Computed values

Crystal & Space group & System & Functional & Remark & Result & experiment \\
\hline
SnSi$_4$C & Cm, No. 8 & - & r2SCAN+SOC & - & volume 18.7 A^3/atom & - \\
TaV$_2$C$_3$ & P$\bar{6}$m2, No. 187 & - & HSE06 & - & density of states within about 0.4 eV of the Fermi energy 0.258 states/eV per atom; spin polarization P close to the Fermi level 10.47 %; maximum local spin moment 0.868 μB & - \\
PbHgSe$_2$ & R3m, No. 160 & - & RPA@r2SCAN & - & formation enthalpy -0.19 eV per atom & - \\
ordered PbGe$_{0.5}$Si$_{4.5}$ & P3m1, No. 156 & - & PBEsol & - & lowest optical phonon frequency at Γ (imaginary shown as negative) 25.90 cm⁻¹ & - \\
AlAs & - & under biaxial strain of +1.5% in the (110) plane & GFN1-xTB (tight binding) & - & energy relative to the unstrained structure 3.608 meV atom⁻¹; average in-plane stress (tensile positive) 1.769 GPa & - \\
Sr$_3$SiO$_5$ & P$\bar{4}$3m, No. 215 & - & HSE06 & doubtful: two programs disagree under PBEsol & formation enthalpy -3.01 eV per atom & - \\
Rh3Zn & P4/mmm & - & r2SCAN & - & formation enthalpy -0.16 eV per atom & - \\
LaPtSi & I4$_1$md, No. 109 & -1.5% biaxial strain in (001), no Poisson relaxation & r2SCAN & - & mean nearest-neighbour distance 2.676 Å; minimum first-shell coordination distance d$_{min}$ of La 3.173 Å; maximum first-shell bond length around lanthanum 3.248 Å & - \\
CaCu$_4$In & F$\bar{4}$3m, No. 216 & ε = +1.5% along [001], all other strain components zero & HSE03 & - & theoretical VBM–CBM gap 0.00 eV & - \\
rhombohedral LaAlO3 & R-3c & -1.2% uniaxial strain along [1-100] & PBEsol & without LO-TO splitting & highest Γ-point phonon frequency 756 cm⁻¹ & - \\
NaLuO$_2$ & P6$_3$/mmc, No. 194 & P = 2 GPa & DSH & - & theoretical VBM–CBM gap 7.16 eV & - \\
BiSb$_3$O$_8$ & C2, No. 5 & - & r2SCAN & - & cell parameter a 12.07 Å; lattice parameter b 4.887 Å; c lattice constant 5.453 Å; density ρ 7.490 g/cc; mean nearest-neighbour distance 2.004 Å; ∠(a, c) of the conventional cell 104.5 degrees & - \\
CaNiZn$_4$ & P$\bar{6}$m2, No. 187 & - & SevenNet-0 (machine-learned potential) & - & volume 16.8 A^3/atom & - \\
CN$_2$OS$_2$ & P2$_1$2$_1$2$_1$, No. 19 & P = 4 GPa & r2SCAN+D3(BJ) & - & (V − V$_0$)/V$_0$ -17.82 % & - \\
ZrTe$_2$ & R$\bar{3}$m, No. 166 & +1% biaxial strain in (0001), no Poisson relaxation & rVV10 & without LO-TO splitting & highest Γ-point phonon frequency 196 cm⁻¹ & - \\
RbLaAu$_2$Br$_6$ & R3, No. 146 & cell parameters taken from RbLaIn$_2$Br$_6$ & evGW@r2SCAN & - & theoretical direct gap E$_g$,dir 4.655 eV & - \\
Cr2Mn & Cmcm & -1.6% biaxial strain in the (010) plane & HSE06 & - & density of states within about 0.2 eV of the Fermi energy 0.694 states/eV per atom; energy relative to the unstrained structure 10.23 meV atom⁻¹; average in-plane stress (tensile positive) -9.698 GPa & - \\
MgBr$_2$ & R$\bar{3}$m, No. 166 & cell parameters taken from MgCl$_2$ & LDA & - & theoretical direct gap E$_g$,dir 4.676 eV & unstrained MgBr2 (P-3m1): band gap = 8.2 eV \\
Hf4TiS6Se4 & P3m1 & +1% uniaxial strain along [1-100] & rVV10 & without LO-TO splitting & highest Γ-point phonon frequency 313 cm⁻¹ & - \\
MgAl$_2$SeS$_3$ & Cm, No. 8 & - & HSE06 & doubtful: it includes the strain energy of another functional's geometry & mixing energy relative to MgAl$_2$Se$_4$ and MgAl$_2$S$_4$ in the P$\bar{4}$2m structure 3.939 meV atom⁻¹ & - \\
cristobalite-type AlPO$_4$ & I$\bar{4}$, No. 82 & - & DD-r2SCANH & - & theoretical VBM–CBM gap 10.65 eV & AlPO4 (phase not stated): optical gap = 8.1 eV \\
TaCr$_2$ & Fd$\bar{3}$m, No. 227 & - & N12-SX & - & density of states within about 0.2 eV of the Fermi energy 0.477 states/eV per atom & - \\
W$_3$MoS$_3$Se$_5$ & P3m1, No. 156 & - & LDA & - & theoretical direct gap E$_g$,dir 1.078 eV & - \\
InAlS2 & C2/c & - & PET-OMat-S (machine-learned potential) & without LO-TO splitting & highest Γ-point phonon frequency 488 cm⁻¹ & - \\
Nb$_5$Fe & Cmmm, No. 65 & cell parameters taken from V$_5$Fe & HISS & - & theoretical VBM–CBM gap 0.00 eV & - \\
LuTaS$_4$ & C2/c, No. 15 & +0.5% [001] uniaxial strain & PBEsol & without LO-TO splitting & highest Γ-point phonon frequency 433 cm⁻¹ & - \\
Sr$_2$SnO$_4$ & Cmce, No. 64 & under biaxial strain of -1% in the (100) plane & r2SCAN & - & theoretical VBM–CBM gap 3.78 eV & unstrained Sr2SnO4 (Cmce): optical gap = 4.6 eV (roughly, at an unstated temperature, by optical absorption) \\
ordered Hf$_{0.5}$Ti$_{0.5}$Se$_2$ & Pmn2$_1$, No. 31 & - & SCAN+rVV10 & doubtful & electron band mass 0.89 m0 & - \\
WPtRu & P4/nmm, No. 129 & - & GAM & - & volume 15.0 A^3/atom & - \\
TiSiC$_2$ & R3m, No. 160 & +0.5% [0001] uniaxial strain & PBEsol on HSE06 bands with spin–orbit coupling & doubtful & directionally averaged electron mobility at 300 K 78.49 cm²/Vs; longitudinal electron mobility (parallel to stress, 300 K) 65.65 cm²/Vs; mean electron mobility transverse to the applied stress at 300 K 84.91 cm²/Vs & - \\
Sn3SiCGe3 & Amm2 & - & PBEsol & - & formation enthalpy 0.46 eV per atom & - \\
ordered W$_{1.5}$Mo$_{1.5}$Al & Pmm2, No. 25 & - & HSE06 & - & density of states within about 0.2 eV of the Fermi energy 0.356 states/eV per atom & - \\